Simulation summary

Compound, Space group, System, experimental value, Method, Remark, Result
Co2Tb3Si3, No. 63, -, -, PBE, 4f levels left out, "calculated band gap on the k-point mesh, which may exceed the true gap (0 if below 0.1 eV) 0.00 eV"
Ta2Mo4CN5, P3m1, +1% biaxial strain in the (0001) plane, -, PBE, -, strain perpendicular to the (0001) plane -0.496 %
Ba3ZrTi2O9, Pmm2, at 16 GPa, -, r2SCAN, -, lattice parameter a 3.977 Å; b 11.83 Å; unit-cell edge length c 3.990 Å; density ρ 6.569 g cm⁻³; mean nearest-neighbour distance 2.102 Å; distance from zirconium to the closest atom in its first coordination shell 1.989 Å
MgZnO2, R-3m, -, "Mg0.5Zn0.5O (alloy): band gap = 4.5 eV (film, metastable solid solution)", PBE+U+D3(BJ)-ATM, -, calculated energy band gap 2.78 eV
CdMg2Ba3B3O9F3, No. 146, -, -, PBE, -, CBM effective mass 0.54 m0
Mg5Zn2O7, C2/m, -, -, MACE-MPA-0+D3(BJ) (machine-learned potential), -, average volume per atom 9.5 Å³/atom
PbCdTe2, Pmn21, -, -, PBEsol, -, density ρ 7.712 g cm⁻³; mean nearest-neighbour distance 3.023 Å; lattice parameter a 4.308 Å; b 7.481 Å; unit-cell edge length c 7.680 Å; average Te-site bond length (first coordination sphere) 3.103 Å
Zr3SiO8, No. 10, -, -, PBE0@PBE, -, calculated energy band gap 5.37 eV
Mo2WNb, No. 35, +3% strain applied along the [100] axis, -, WC, -, calculated energy band gap 0.00 eV
In3CoLu2, No. 194, -, -, PBEsol, -, average volume per atom 20.6 Å³/atom
PtNa2O2, No. 71, -, -, PBEsol, -, calculated lowest direct bandgap 1.903 eV
CoSi, No. 194, hexagonal wurtzite as starting point, -, LDA, -, calculated energy band gap 0.00 eV
ZnHgTe2, No. 156, -, -, PBEsol, -, density ρ 6.924 g cm⁻³; mean nearest-neighbour distance 2.685 Å; lattice parameter a 4.437 Å; unit-cell edge length c 7.332 Å; average distance from the Hg site to its 4 nearest neighbors 2.792 Å
Nb2TaAsO10, No. 81, keeping the TaNb2VO10 lattice, -, PBE, -, calculated energy band gap 2.78 eV
Sr2TiRuO6, I4/m, -, -, PBE, -, ΔEf -2.48 eV atom⁻¹
TiSi3O8, P-4m2, +1% uniaxial strain along [001], -, PBEsol+D3(BJ)-ATM, doubtful, CBM effective mass 3.34 m0
Cu3PS4, No. 31, -, -, PET-OMat-S (machine-learned potential), -, ΔEf -0.28 eV atom⁻¹
α-HFeO2, -, under biaxial strain of +1.5% in the (001) plane, -, PBE, not the ground state; doubtful, "near-Fermi-level density of states (DOS, window half-width ≈ 0.4 eV) 0.674 states/eV per atom; spin polarisation in the vicinity of the Fermi level -20.10 %; E(ε) − E(0) 1.336 meV per atom"
Sn4Ge2HfSiO16, Fmmm, +3.6% shear strain between [001] and [010], -, PBE, -, directional harmonic mean hole mass ⟨1/mh*⟩⁻¹ 2.069 m0; E(ε) − E(0) 2.179 meV per atom; shear stress σs 1.708 GPa
Ir5B4, No. 194, under biaxial strain of +3% in the (0001) plane, -, PBEsol, -, average volume per atom 11.2 Å³/atom
tetragonal perovskite TiPbO3, -, +1.5% strain applied along the [110] axis, -, PBE, -, calculated lowest direct bandgap 1.915 eV
HfTiSSe3, P3m1, +1.5% uniaxial strain along [11-20], -, PBE+D3(BJ), doubtful, "near-Fermi-level density of states (DOS, window half-width ≈ 0.2 eV) 0.151 states/eV per atom"
ZrTiSi2, Pmmm, at 2 GPa, -, LDA, "doubtful: the k-mesh, or the interpolation on it, may be too coarse", "near-Fermi-level density of states (DOS, window half-width ≈ 0.2 eV) 0.496 states/eV per atom; average Fermi velocity 4.815 10⁵ m/s"
Al2SeS, No. 160, -, -, PBE+D3, -, ΔEf -0.85 eV atom⁻¹
CuH, No. 186, -, "bulk modulus = 72 GPa (wurtzite, powder, equation of state from earlier experiment)", PBEsol, -, bulk modulus B 127 GPa
AlGa2ScN4, No. 6, -1% strain applied along the [010] axis, -, PBE, -, longest Al bond length in the first coordination shell 1.942 Å; ⟨ε⊥⟩ 0.261 %
Hg3SeTe2, No. 164, keeping the Pb3SeTe2 lattice, -, PBEsol, -, mean nearest-neighbour distance 3.130 Å; average distance from the Hg site to its 6 nearest neighbors 3.165 Å
AlPbS2F, No. 123, shear strain of +2.25% between the [001] and [100] directions, -, PET-MAD-S 1.6 (machine-learned potential), without LO-TO splitting, maximum zone-center phonon frequency (no LO-TO splitting) 436 cm-1
Ti4CdP4S, No. 139, under an applied pressure of 4 GPa, -, PBEsol, -, lattice parameter a 8.468 Å; unit-cell edge length c 4.922 Å; density ρ 4.327 g cm⁻³; mean nearest-neighbour distance 2.387 Å; distance from sulfur to the closest atom in its first coordination shell 2.461 Å; longest S bond length in the first coordination shell 2.589 Å
ZrO2, No. 137, keeping the SnO2 lattice, -, PBE, doubtful, directional harmonic mean hole mass ⟨1/mh*⟩⁻¹ 1.348 m0
Ti3LaSi4, No. 6, under biaxial strain of -1.2% in the (010) plane, -, r2SCAN, -, longest Si bond length in the first coordination shell 3.197 Å; strain perpendicular to the (010) plane 0.845 %
RuHfSr2O6, No. 12, under biaxial strain of +3% in the (001) plane, -, MS2, -, magnetization M 0.20 Bohr magnetons per atom